Computed values

Experiment gives CsO4I (Pnma) a = 5.863, b = 6.035, c = 14.377 Å (diffraction, on the paper's own axes) and a density of 4.26 g/cm³. We ran DFT-HSE06 on orthorhombic CsO4I and found that its lattice constant a is 5.994 Å, its b-axis lattice constant is 6.149 Å, its c lattice constant is 14.64 Å, its D_calc is 3.985 g/cc, its mean nearest-neighbour (NN) spacing is 1.991 Å and its shortest interatomic distance d_min is 1.762 Å.
We ran HISS on the (10-10) surface plane of SnPd in #194 (t_film = 3.5 Å) (remark: doubtful: it includes the strain energy of another functional's geometry) and found that its surface formation energy is 0.97 J/m^2.
We ran DFT-r2SCAN on the (110) surface plane of Zr5Sc4 in #139 (t_film = 13.5 Å) and found that its mean nearest-neighbour (NN) spacing is 3.082 Å, its extent of the slab's atomic coordinates along the surface normal is 11.24 Å and its shortest interatomic distance d_min is 2.987 Å.
When the (11-20) surface plane of AlZnAsS in #160 (t_film = 3.9 Å) is calculated with HISS, the theoretical minimum direct band gap is 3.747 eV.